Simulation summary

Hg2CdSe3 [Imm2] was studied in r2SCAN+rVV10, for its lowest face, where its surface energy equals 0.30 J m-2 and its surface IP equals 5.76 eV.
ordered In<sub>0.5</sub>Al<sub>0.5</sub>P [I-42d] was studied in derived from a search for surface states (r2SCAN) (remark: may differ on a face or cut of like energy), where its surface band gap as a percentage of the bulk gap at the semi-local level equals 84 %.
Within NEVPT2, BeCd<sub>4</sub>Te<sub>5</sub> [I-4] is found to have a ligand-field excitation energy to the ⁴T_1(F) state of cobalt(II) of 0.622 eV and an E(⁴T_1(P)) of Co²⁺ of 2.22 eV.
Within HSEsol, Rh<sub>8</sub>TlK<sub>7</sub>Rb<sub>16</sub>Cl<sub>48</sub> [P-3m1] is found to have a calculated electronic band gap of 3.23 eV.
SrSiTeO<sub>6</sub> [P312] was studied in r2SCAN, where its O vacancy formation energy E<sub>vac</sub> at the surface equals 0.66 eV.
Within r2SCAN+rVV10, Mg2CdSe3 [C2/c] is found to have a calculated smallest direct band-gap energy E<sub>g</sub>,dir of 1.12 eV.
Within r2SCAN+rVV10, InGa3Se4 [P63mc] is found to have a volumetric mass density of 5.17 g cm⁻³, an E<sub>hull</sub> (compound itself excluded from the hull) of 19 meV per atom and an E<sub>coh</sub> of 3.47 eV per atom.
Within r2SCAN, OsPa [Pm-3m] is found to have a cell volume per atom of 20.2 Å3/atom.
Within r2SCAN, interstitial Al in Mn5Si3-type Zr5Si3 [P63/mcm] is found to have a volume occupied by a single inserted Al atom of 16.0 Å3 and a difference in total cell magnetic moment (with minus without one interstitial Al atom) of 0.00 μB.
Within r2SCAN+U, at the ground state's structure, Ga<sub>2</sub>Ca<sub>3</sub>Si<sub>3</sub>O<sub>12</sub> garnet is found to have an estimated depth of the Ce³⁺ 5d level below the conduction band edge of 1.09 eV.
Within r2SCAN+rVV10, the (010) surface of AgAsSe3F6 [C2/m] is found to have an IP of 7.34 eV.
La<sub>2</sub>C<sub>2</sub>Cl [C2/c] was studied in r2SCAN+rVV10, where its ΔE<sub>f</sub> equals -1.19 eV per atom.
SnGd<sub>3</sub> [Pm-3m] was studied in r2SCAN, where its magnetic moment equals 5.97 μB/atom.
Sn<sub>3</sub>InSb [P2<sub>1</sub>/m] was studied in r2SCAN+rVV10, where its bulk elastic modulus equals 48 GPa.
Within r2SCAN+rVV10, DyAsO4 [I41/amd] (remark: 4f moments left out) is found to have a magnetic moment of 0.00 μB/atom.
ZrPbO<sub>4</sub> [I4<sub>1</sub>/a] was studied in r2SCAN+rVV10, where its ΔE<sub>f</sub> equals -2.38 eV per atom.
Within the study of adsorption in HSE06 (starting from r2SCAN's structures), a (001)-oriented surface of Y<sub>2</sub>CaO<sub>4</sub> [Pnma] is found to have a F adsorption energy (HSE06) of 0.62 eV.
Within r2SCAN+rVV10, (NH<sub>3</sub>OH)<sub>2</sub>C<sub>4</sub>O<sub>4</sub>N<sub>10</sub>·H<sub>2</sub>O [P2<sub>1</sub>] is found to have a ΔE<sub>f</sub> of -0.11 eV per atom.
Within r2SCAN (on a learned potential's structures, which DFT didn't relax again where its forces were small, with any size correction from that potential's own relaxations), Ca<sub>2</sub>Ge<sub>3</sub>O<sub>8</sub> [C2/m] (ion: Cu, by: interstitial, directions: 1) is found to have an interstitial Cu migration barrier along the lowest-energy path of 0.614 eV.
Within HSE06, NbNi<sub>2</sub>BO<sub>6</sub> [Pnma] is found to have a magnetic moment of 0.00 μB/atom.
AlAs<sub>3</sub>O<sub>6</sub> [Cc] was studied in r2SCAN+rVV10, where its cell volume per atom equals 14.6 Å3/atom.
Within r2SCAN, a (111)-oriented surface of Al<sub>12</sub>La [I4/mmm] is found to have a γ<sub>surf</sub> of 0.94 J m-2.
Within r2SCAN+rVV10, Ti<sub>3</sub>N<sub>2</sub> [R-3c] is found to have an elongation of the equilibrium crystal shape of 1.09, an equilibrium crystal shape (ECS) flatness of 1, an area-weighted mean surface energy from the Wulff construction of 2.602 J m-2, a formation energy E<sub>f</sub> of 5 nm NPs of -1.456 eV per atom and a Wulff crystal sphericity of 0.95.
Bi<sub>4</sub>Ba<sub>3</sub>Li<sub>4</sub> [Immm] was studied in r2SCAN, where its cell volume per atom equals 30.7 Å3/atom.
Li3FeCr2O6 [C2/m] was studied in r2SCAN, where its G equals 84 GPa and its Young's modulus equals 208 GPa.
In the lab, CeBaO3 (R-3c) shows a volume of 17.32 Å³/atom (diffraction). rhombohedral CeBaO<sub>3</sub> was studied in HSE06+D3, where its cell volume per atom equals 16.5 Å3/atom.
The (001) surface of HoRh2Si2 [I4/mmm] was studied in RPBE, where its RPBE-calculated hydrogen adsorption energy ΔE_H* equals -0.22 eV, its RPBE E<sub>ad</sub>(CO) equals -1.468 eV and its difference in adsorption energy (H minus CO) calculated with the RPBE functional equals 1.24 eV.
MoLaO<sub>4</sub> [P2<sub>1</sub>/c] was studied in HSE06, where its calculated smallest direct band-gap energy E<sub>g</sub>,dir equals 1.61 eV, its volumetric mass density equals 6.22 g cm⁻³ and its E<sub>hull</sub> (compound itself excluded from the hull) equals 84 meV per atom.
Within r2SCAN, monoclinic Cu<sub>2</sub>SiS<sub>3</sub> is found to have a shallow-donor binding energy in the hydrogenic effective-mass approximation of 44.3 meV, an effective Bohr radius of a hydrogenic donor of 16.7 Å and a static dielectric constant for point-charge screening of 9.7.
Within HSE06, on the structure from rev-vdW-DF2, of the electrons alone, at long wavelengths, ordered Sn<sub>0.5</sub>Ge<sub>0.5</sub>O<sub>2</sub> [Cmmm] is found to have an index of refraction calculated with HSE06 of 2.011 and a HSE06-calculated refractive-index anisotropy Δn of 0.094.
Within r2SCAN, tetragonal Tb2PdAl4Ge2 [I4/mmm] is found to have a bulk elastic modulus of 96 GPa.
K<sub>2</sub>TeCl<sub>4</sub> [I4/mmm] was studied in r2SCAN+rVV10, where its G equals 9 GPa and its Young's modulus equals 22 GPa.